[DFT (PBEsol)] CaTlSbCl6 (11-20) [P312], 14.0 Å thick: CBM depth below vacuum = 3.65 eV
[DFT (PBEsol)] La4SbSe2S [Fmmm]: E_form = -1.85 eV per atom
[BEEF-vdW] TaNb2AlB8 [P6/mmm]: density of electronic states g(E) within roughly 0.4 eV on either side of the Fermi level = 0.256 states/eV per atom
[DFT (PBEsol)] Au3In3Sn2 [Pmm2], (110) surface, 9.5 Å film: E_vac − EF = 4.40 eV
[rVV10+SOC] Au6Ag2Zn3 [C2/m]: volume = 17.3 Å³/atom
[HSE03] Hg2Zn3Se4Te (010) [R3m], 8.4 Å thick: CBM depth below vacuum = 4.20 eV
[DFT (PBEsol)] Y2BiTe [R-3m], S substituting for Te, 1 in 7: density of electronic states g(E) within roughly 0.4 eV on either side of the Fermi level = 0.382 states/eV per atom
[DFT-LDA] BaSF (100) [C2/m], 11.7 Å thick: ionization energy = 3.50 eV
[DFT (PBEsol)] GdCrO3 [Pnma] (remark: not the ground state): cell parameter a = 5.521 angstrom, lattice parameter b = 7.555 angstrom, unit-cell parameter c = 5.265 angstrom, D_calc = 7.781 g/cm³, ⟨dNN⟩ = 2.031 angstrom, minimum nearest-neighbour distance = 1.967 angstrom [experiment: a = 5.515, b = 7.6, c = 5.312 Å (diffraction, on the paper's own axes), density 7.662 g/cm³ (perovskite, from unit-cell volume)]
[hybrid DFT (HSE06)] La2Bi2O4TeSe [Pm]: E_form = -2.05 eV per atom
[hybrid DFT (HSE06)] Mo3Ga2B2 [Immm]: density of electronic states g(E) within roughly 0.4 eV on either side of the Fermi level = 0.515 states/eV per atom
[HISS] SrCoRuGe2 [I-4m2], neutral Ru interstitial, 25-atom cell: density of electronic states g(E) within roughly 0.4 eV on either side of the Fermi level = 0.358 states/eV per atom
[DFT (PBEsol)] Ni6In2SnSb [P-6m2], Pt substituting for Ni (next to 2 In, 6 Ni and 3 Sb), 1 in 24: density of electronic states g(E) within roughly 0.4 eV on either side of the Fermi level = 0.617 states/eV per atom
[hybrid DFT (HSE06)] ZrTiO4 (110) [I41md], 4.7 Å thick: ⟨dNN⟩ = 1.853 angstrom, slab thickness between the outermost nuclei = 4.213 angstrom, minimum nearest-neighbour distance = 1.805 angstrom
[HISS] AgPS4 [P-1]: computed maximum bandgap in the neighbourhood of the Fermi energy = 1.547 eV, computed E_gap (HOMO-LUMO) = 1.547 eV
[HISS+SOC] Mg2SeI2 [P-3m1], free-standing 2D crystal, 1 ML: ionization energy = 6.71 eV
[DFT (PBEsol)] Sc4Co (101) [I4/m], 11.9 Å thick: surface energy σ = 1.64 J/m2
[DFT-LDA] CaSc4Se5 [C2/m], Ca_Sc⁰ defect (site 1 of 2), 30-atom cell, chemical potentials of the pure elements (remark: doubtful: it includes the strain energy of another functional's geometry): defect formation enthalpy ΔHf = -0.57 eV
[hybrid DFT (HSE06)] Ta6Nb5 (100) [C2/m], 5.9 Å thick: E_vac − EF = 3.53 eV
[r2SCAN+SOC] Y5Ru4Ga [P4/mmm], neutral Y vacancy (8-fold site), 40-atom cell, from the pure elements (remark: doubtful: it includes the strain energy of another functional's geometry): defect formation enthalpy ΔHf = 5.49 eV
[N12] Ba2ZnAsSb [P21/m] (remark: doubtful): electron effective mass m* = 0.27 m0
[DFT (r2SCAN)] Ba4Bi2O (100) [I4mm], 13.0 Å thick (remark: doubtful): E_vac − EF = 2.60 eV
[BEEF-vdW] Ni3Fe (110) [P4/mmm], 7.0 Å thick: E_vac − EF = 4.89 eV
[DFT (PBEsol)] VPdAu [I4mm], (110) surface, 5.8 Å film: ⟨dNN⟩ = 2.585 angstrom, slab thickness between the outermost nuclei = 4.099 angstrom, minimum nearest-neighbour distance = 2.463 angstrom